B-Gd2O3
functional: DFT (PBEsol)
shortest Gd–X distance (X in the first shell): 2.215 Å
distance from gadolinium to the furthest atom in its first coordination sphere: 2.723 Å

Sn3TeSe5 (P3m1), on the lattice of Pt3TeSe5
functional: PBE+D3(BJ)
electronic density of states near the Fermi level (within about 0.2 eV): 0.291 states/eV per atom

Hf2ZrTiN4Br4, sheet, +0.75% biaxial strain in its plane
functional: DFT (r2SCAN)
E(ε) − E(0): 1.425 meV/atom
mean in-plane 2D stress (positive = tensile): 1.400 N/m

strontium ruthenium oxide SrRuO3 (I4/mcm), biaxially strained by +1.6% in the (001) plane
functional: DFT (PBEsol)
out-of-plane strain ε⊥ for the (001) orientation: -1.379 %

Ti-Fe compound TiFe (Pm-3m)
functional: DFT (PBEsol)
Fermi-surface average of vF: 4.230 10⁵ m/s
shear modulus (VRH average): 101.9 GPa
modulus of elasticity (Hill average): 263.4 GPa
elastic constant C11: 417.6 GPa
elastic constant C12: 107.8 GPa
elastic constant C44: 76.54 GPa
expt.: C11 = 310 GPa (B2 (CsCl type), ultrasonic resonance and velocity), C12 = 86 GPa (B2 (CsCl type), ultrasonic resonance and velocity), C44 = 74.9 GPa (B2 (CsCl type), ultrasonic resonance and velocity)

ordered Si0.5Ge0.5 (Cm)
functional: DFT (PBEsol)
volume per atom: 21 Å³/atom

W3TeO12 (Pmm2)
functional: DFT (PBEsol)
remark: doubtful
electron effective mass: 0.58 m_e

Ba2OS (R-3m)
functional: HSE06@PBE
calculated Eg^dir: 3.179 eV

GeSi2N4 (Pm), -2% uniaxial strain along [001]
functional: GFN1-xTB (tight binding)
volume per atom: 12 Å³/atom

Pd-Au-Ag compound Pd2AuAg (C2/m), at a pressure of 5 GPa
functional: vdW-DF-cx
calculated band gap: 0.0 eV

ordered Ge0.5Si2.5N4 (I-4)
functional: PET-MAD-S 1.6 (machine-learned potential)
formation energy: -1.0 eV per atom

P, freestanding sheet, uniaxial ε = +0.8% along the shortest lattice translation
functional: PET-OMat-S (machine-learned potential)
minimum optical phonon frequency ω_min at the Γ point (imaginary modes negative): 127.2 cm^-1